{"formula": "GeSi", "sg": "No. 4", "xc": "r²SCAN", "a-axis lattice thermal conductivity at 300 K (r2SCAN, phonon BTE) [W/(m K)]": 31.08, "κ_L along b at 300 K (r2SCAN, phonon BTE) [W/(m K)]": 34.90, "lattice thermal conductivity κ_L in the c direction at 300 K from the phonon BTE with the r2SCAN functional [W/(m K)]": 32.60, "MFP below which phonons contribute 50% of κ_lat at 300 K (r²SCAN, BTE) [nm]": 719.6, "r2SCAN-BTE orientationally averaged lattice thermal conductivity at 300 K in the isotopically pure limit [W/(m K)]": 35.56, "4ph scattering rate Γ_4ph normalised by the total rate for heat-carrying modes at 300 K (BTE with r2SCAN force constants) [%]": 5.3}
{"formula": "Ga2P4SnZn", "sg": "No. 121", "xc": "r²SCAN+rVV10", "a-axis lattice thermal conductivity at 300 K (r2SCAN, phonon BTE) [W/(m K)]": 53.31, "κ_L along b at 300 K (r2SCAN, phonon BTE) [W/(m K)]": 53.31, "lattice thermal conductivity κ_L in the c direction at 300 K from the phonon BTE with the r2SCAN functional [W/(m K)]": 50.66, "MFP below which phonons contribute 50% of κ_lat at 300 K (r²SCAN, BTE) [nm]": 564.9, "r2SCAN-BTE orientationally averaged lattice thermal conductivity at 300 K in the isotopically pure limit [W/(m K)]": 60.51, "4ph scattering rate Γ_4ph normalised by the total rate for heat-carrying modes at 300 K (BTE with r2SCAN force constants) [%]": 14.7}
{"formula": "rhombohedral molybdenum(IV) sulfide", "experiment": "MoS2 (P63/mmc): thermal conductivity = 50 W/(m K) (in the basal plane, bulk), thermal conductivity = 4.75 W/(m K) (along c, 295 K, time-domain thermoreflectance)", "xc": "r²SCAN+rVV10", "a-axis lattice thermal conductivity at 300 K (r2SCAN, phonon BTE) [W/(m K)]": 100.31, "κ_L along b at 300 K (r2SCAN, phonon BTE) [W/(m K)]": 100.31, "lattice thermal conductivity κ_L in the c direction at 300 K from the phonon BTE with the r2SCAN functional [W/(m K)]": 3.15, "MFP below which phonons contribute 50% of κ_lat at 300 K (r²SCAN, BTE) [nm]": 149.6, "r2SCAN-BTE orientationally averaged lattice thermal conductivity at 300 K in the isotopically pure limit [W/(m K)]": 80.29, "4ph scattering rate Γ_4ph normalised by the total rate for heat-carrying modes at 300 K (BTE with r2SCAN force constants) [%]": 2.0}
{"formula": "BaBi2O6", "sg": "P-31m", "xc": "r²SCAN", "a-axis lattice thermal conductivity at 300 K (r2SCAN, phonon BTE) [W/(m K)]": 4.95, "κ_L along b at 300 K (r2SCAN, phonon BTE) [W/(m K)]": 4.95, "lattice thermal conductivity κ_L in the c direction at 300 K from the phonon BTE with the r2SCAN functional [W/(m K)]": 2.60, "MFP below which phonons contribute 50% of κ_lat at 300 K (r²SCAN, BTE) [nm]": 21.8, "r2SCAN-BTE orientationally averaged lattice thermal conductivity at 300 K in the isotopically pure limit [W/(m K)]": 4.17, "4ph scattering rate Γ_4ph normalised by the total rate for heat-carrying modes at 300 K (BTE with r2SCAN force constants) [%]": 6.5}
{"formula": "CoSe4V2", "sg": "No. 12", "xc": "r²SCAN", "remark": "without scattering by spins", "a-axis lattice thermal conductivity at 300 K (r2SCAN, phonon BTE) [W/(m K)]": 2.73, "κ_L along b at 300 K (r2SCAN, phonon BTE) [W/(m K)]": 4.29, "lattice thermal conductivity κ_L in the c direction at 300 K from the phonon BTE with the r2SCAN functional [W/(m K)]": 3.79, "r2SCAN-BTE orientationally averaged lattice thermal conductivity at 300 K in the isotopically pure limit [W/(m K)]": 3.69, "maximum directional lattice thermal conductivity at 300 K from the Boltzmann transport equation with r2SCAN [W/(m K)]": 4.29}
{"formula": "CdCu2P8", "sg": "No. 1", "xc": "r²SCAN+rVV10", "a-axis lattice thermal conductivity at 300 K (r2SCAN, phonon BTE) [W/(m K)]": 2.35, "κ_L along b at 300 K (r2SCAN, phonon BTE) [W/(m K)]": 2.37, "lattice thermal conductivity κ_L in the c direction at 300 K from the phonon BTE with the r2SCAN functional [W/(m K)]": 2.12, "MFP below which phonons contribute 50% of κ_lat at 300 K (r²SCAN, BTE) [nm]": 75.1, "r2SCAN-BTE orientationally averaged lattice thermal conductivity at 300 K in the isotopically pure limit [W/(m K)]": 2.26, "4ph scattering rate Γ_4ph normalised by the total rate for heat-carrying modes at 300 K (BTE with r2SCAN force constants) [%]": 12.3}
{"formula": "Ga3In2La3O12", "sg": "No. 230", "xc": "r²SCAN", "a-axis lattice thermal conductivity at 300 K (r2SCAN, phonon BTE) [W/(m K)]": 7.58, "κ_L along b at 300 K (r2SCAN, phonon BTE) [W/(m K)]": 7.58, "lattice thermal conductivity κ_L in the c direction at 300 K from the phonon BTE with the r2SCAN functional [W/(m K)]": 7.58, "MFP below which phonons contribute 50% of κ_lat at 300 K (r²SCAN, BTE) [nm]": 130.6, "r2SCAN-BTE orientationally averaged lattice thermal conductivity at 300 K in the isotopically pure limit [W/(m K)]": 7.62, "4ph scattering rate Γ_4ph normalised by the total rate for heat-carrying modes at 300 K (BTE with r2SCAN force constants) [%]": 3.4}
{"formula": "GeO", "sg": "P212121", "xc": "r²SCAN", "a-axis lattice thermal conductivity at 300 K (r2SCAN, phonon BTE) [W/(m K)]": 2.75, "κ_L along b at 300 K (r2SCAN, phonon BTE) [W/(m K)]": 2.59, "lattice thermal conductivity κ_L in the c direction at 300 K from the phonon BTE with the r2SCAN functional [W/(m K)]": 2.58, "MFP below which phonons contribute 50% of κ_lat at 300 K (r²SCAN, BTE) [nm]": 18.0, "r2SCAN-BTE orientationally averaged lattice thermal conductivity at 300 K in the isotopically pure limit [W/(m K)]": 2.68, "4ph scattering rate Γ_4ph normalised by the total rate for heat-carrying modes at 300 K (BTE with r2SCAN force constants) [%]": 6.1}
{"formula": "HgMgP4Sn2", "sg": "No. 82", "xc": "r²SCAN+rVV10", "a-axis lattice thermal conductivity at 300 K (r2SCAN, phonon BTE) [W/(m K)]": 4.81, "κ_L along b at 300 K (r2SCAN, phonon BTE) [W/(m K)]": 4.81, "lattice thermal conductivity κ_L in the c direction at 300 K from the phonon BTE with the r2SCAN functional [W/(m K)]": 3.84, "MFP below which phonons contribute 50% of κ_lat at 300 K (r²SCAN, BTE) [nm]": 125.8, "r2SCAN-BTE orientationally averaged lattice thermal conductivity at 300 K in the isotopically pure limit [W/(m K)]": 4.61, "4ph scattering rate Γ_4ph normalised by the total rate for heat-carrying modes at 300 K (BTE with r2SCAN force constants) [%]": 20.8}
{"formula": "Cd2ZnBe7Te10", "sg": "P1", "xc": "r²SCAN+rVV10", "a-axis lattice thermal conductivity at 300 K (r2SCAN, phonon BTE) [W/(m K)]": 8.62, "κ_L along b at 300 K (r2SCAN, phonon BTE) [W/(m K)]": 8.43, "lattice thermal conductivity κ_L in the c direction at 300 K from the phonon BTE with the r2SCAN functional [W/(m K)]": 8.67, "MFP below which phonons contribute 50% of κ_lat at 300 K (r²SCAN, BTE) [nm]": 229.0, "r2SCAN-BTE orientationally averaged lattice thermal conductivity at 300 K in the isotopically pure limit [W/(m K)]": 8.89, "4ph scattering rate Γ_4ph normalised by the total rate for heat-carrying modes at 300 K (BTE with r2SCAN force constants) [%]": 6.5}